Computed values

| crystal | symmetry | case | method | remark | result | measured |
|---|---|---|---|---|---|---|
| NaZnSb | P4/nmm | at 2 GPa | DFT-PBEsol | - | electronic density of states near the Fermi level (within about 0.2 eV) 0.092 states/eV per atom; Drude plasma energy ħω_p averaged over directions 1.726 eV; bare in-plane plasma frequency ω_p,ab 2.082 eV; unscreened plasma frequency along c 0.520 eV; directionally averaged resistivity–mean free path product 90.38 10⁻¹⁶ Ω m²; basal-plane resistivity scaling figure of merit (ρ_0λ) 64.47 10⁻¹⁶ Ω m² | - |
| cubic intermetallic LuPd₃ | Pm3̄m | - | DFT-r2SCAN | - | electronic density of states near the Fermi level (within about 0.2 eV) 0.543 states/eV per atom; average v_F 4.404 10⁵ m/s | - |
| Cr3Si-type Nb₃Sb | - | - | WC | doubtful | electronic density of states near the Fermi level (within about 0.2 eV) 0.472 states/eV per atom | - |
| cubic intermetallic Au₂Bi | Fd3̄m | - | TPSS | - | electronic density of states near the Fermi level (within about 0.2 eV) 0.228 states/eV per atom | - |
| tetragonal IrO₂ (iridium oxide) | P4₂/mnm | -0.75% (100) biaxial strain | optB88-vdW | - | electronic density of states near the Fermi level (within about 0.2 eV) 0.500 states/eV per atom; E(ε) − E(0) 1.201 meV per atom; average in-plane stress (tensile positive) -2.377 GPa | - |
| Ti4Mo2CN | P-3m1 | - | DFT (LDA) | - | electronic density of states near the Fermi level (within about 0.2 eV) 0.886 states/eV per atom | - |
| cubic AgZnP (silver zinc phosphide) | F4̄3m | - | DFT-r2SCAN | - | electronic density of states near the Fermi level (within about 0.2 eV) 0.041 states/eV per atom | - |
| face-centered cubic Pt | - | - | DFT-r2SCAN | - | electronic density of states near the Fermi level (within about 0.2 eV) 1.737 states/eV per atom; average v_F 4.391 10⁵ m/s; Drude plasma energy ħω_p averaged over directions 8.870 eV; directionally averaged resistivity–mean free path product 3.584 10⁻¹⁶ Ω m² | plasma energy = 5.15 eV (Drude fit by eye to infrared optical constants) |
| LaPd | Cmcm | - | vdW-DF2 | - | electronic density of states near the Fermi level (within about 0.2 eV) 0.874 states/eV per atom; average v_F 4.540 10⁵ m/s | - |
| trigonal TaTi₂C₃ (tantalum titanium carbide) | P3̄m1 | - | DFT (LDA) | - | electronic density of states near the Fermi level (within about 0.2 eV) 0.261 states/eV per atom | - |
| sudburyite (PdSb) | P6₃/mmc | - | DFT-PBEsol | - | electronic density of states near the Fermi level (within about 0.2 eV) 0.466 states/eV per atom; average v_F 7.599 10⁵ m/s; arithmetic mean of the Voigt and Reuss shear moduli 34.51 GPa; aggregate Young's modulus Y (VRH) 94.62 GPa; C11 159.6 GPa; C12 114.4 GPa | - |
| RuAl | P-6m2 | on the lattice of RuCu | DFT-PBEsol | - | electronic density of states near the Fermi level (within about 0.2 eV) 0.723 states/eV per atom; average v_F 5.593 10⁵ m/s; Drude plasma energy ħω_p averaged over directions 8.320 eV; bare in-plane plasma frequency ω_p,ab 6.345 eV; unscreened plasma frequency along c 11.28 eV; directionally averaged resistivity–mean free path product 5.741 10⁻¹⁶ Ω m² | - |
| tetragonal HfTaC₂ (hafnium tantalum carbide) | P4/mmm | - | DFT-r2SCAN | - | electronic density of states near the Fermi level (within about 0.2 eV) 0.253 states/eV per atom; average v_F 8.452 10⁵ m/s; arithmetic mean of the Voigt and Reuss shear moduli 221.4 GPa; aggregate Young's modulus Y (VRH) 529.8 GPa; C11 570.3 GPa; C12 173.6 GPa | HfTaC2 (alloy, Fm-3m): Young's modulus = 523.8 GPa |
| TiWN2 | P-6m2 | - | DFT (LDA) | - | electronic density of states near the Fermi level (within about 0.2 eV) 0.236 states/eV per atom; average v_F 2.397 10⁵ m/s | - |
| cubic Ti₃CdC (titanium cadmium carbide) | Pm3̄m | - | DFT (LDA) | - | electronic density of states near the Fermi level (within about 0.2 eV) 0.678 states/eV per atom; arithmetic mean of the Voigt and Reuss shear moduli 111.6 GPa; aggregate Young's modulus Y (VRH) 274.9 GPa; C11 357.2 GPa; C12 77.21 GPa; C44 95.90 GPa | - |
| dhcp Ag | - | - | DFT-PBE | - | electronic density of states near the Fermi level (within about 0.2 eV) 0.278 states/eV per atom; average v_F 13.64 10⁵ m/s | - |